NiCoGe (Pmc2_1, orthorhombic), (1 1 0) surface, d_slab = 10.0 Å by LDA => average DOS within approximately ±0.2 eV of the Fermi level 1.038 states/eV per atom, spin polarization near the Fermi level -25.96 %, highest spin moment of any atom 1.225 μ_B
WMoGe4 (P4/mmm) by PBEsol => V/N 14.9 Å^3/atom
InNiCoHf (F-43m, cubic), (1 1 0) surface, d_slab = 6.6 Å by PBEsol => mean distance to the closest neighbouring atom 2.584 Å, vertical distance between the film's topmost and bottommost nuclei 4.777 Å, shortest nearest-neighbor distance 2.507 Å
ordered Hg0.5Zn0.5S (Cm, monoclinic), (0 1 0) surface, d_slab = 7.9 Å by PBEsol => ionization potential 5.82 eV
Pt4V (I4/m, tetragonal) by WC => average DOS within approximately ±0.2 eV of the Fermi level 1.211 states/eV per atom
NiCo8B2Si4 (I-42m, tetragonal), neutral Co vacancy defect, 30 atoms/cell by r2SCAN => average DOS within approximately ±0.4 eV of the Fermi level 0.757 states/eV per atom
Ga2AlLi3O6 (Cm, monoclinic), neutral O vacancy defect (site 3 of 4), 36 atoms/cell by HSE06 => calculated widest band gap in the vicinity of the Fermi level 3.080 eV, calculated HOMO-LUMO energy gap ΔEHL 3.080 eV
SnGe4Si (P1, triclinic) by PBEsol => average DOS within approximately ±0.4 eV of the Fermi level 0.062 states/eV per atom
Ru3Ta5 (P4/mmm, tetragonal), (1 1 0) surface, d_slab = 6.7 Å by PBEsol => γ_surf 2.66 J/m2
CuK2Br3 (Pnma, orthorhombic), substitutional Se impurity at the Br site (site 1 of 3), sublattice concentration 1/24 by r2SCAN => unit-cell edge length a 12.65 Å, cell parameter along the b axis 4.298 Å, c-axis lattice parameter 13.27 Å, average distance from the dopant site to its nearest neighbor 2.248 Å, atomic volume change ΔΩ/Ω0 0.308 %
Cu2AgAu2Pd2 (C2/m, monoclinic), (0 0 1) surface, d_slab = 17.7 Å by PBEsol => average DOS within approximately ±0.2 eV of the Fermi level 0.312 states/eV per atom
barium copper sulfur fluoride (P4/nmm, tetragonal) by N12-SX => calculated energy band gap 2.80 eV [experiment: band gap = 3.2 eV (optical measurement)]
Ba2VO4 (Fmmm) by v2-sregTM (remark: doubtful: the result may owe much to the strain of another method's geometry) => highest spin moment of any atom 0.926 μ_B
L12 Rh3Nb, (1 1 1) surface, d_slab = 4.4 Å by r2SCAN => mean distance to the closest neighbouring atom 2.540 Å, vertical distance between the film's topmost and bottommost nuclei 2.147 Å, shortest nearest-neighbor distance 2.540 Å
B5P2As2Sb (R3m, rhombohedral), substitutional Si impurity at the As site (site 2 of 2), sublattice concentration 1/6 by r2SCAN => ΔE_sub 0.69 eV
Mg2K2Si2O7 (P-31m, trigonal), (10-10) surface, d_slab = 8.8 Å by LDA => calculated direct band gap 3.894 eV